{"compound": "Mg₅S₃Se₂", "space_group": "#160", "method": "GGA-PBEsol", "calculated min. direct gap [eV]": 2.545}
{"compound": "ZrTi₃O₈", "space_group": "#10", "system": "biaxially strained by -3% in the (010) plane, cell otherwise fixed", "method": "DFT-LDA", "calculated min. direct gap [eV]": 2.013}
{"compound": "Al₂TeSe", "space_group": "#160", "method": "LDA (VWN)", "calculated min. direct gap [eV]": 1.095}
{"compound": "MgZnO₂", "space_group": "#156", "system": "+3.6% strain along the [0001] axis, no transverse cell relaxation", "method": "HSE06@PBE", "calculated min. direct gap [eV]": 3.289, "experiment": "MgZnO2 (alloy, P63mc): band gap = 4.5 eV (film)"}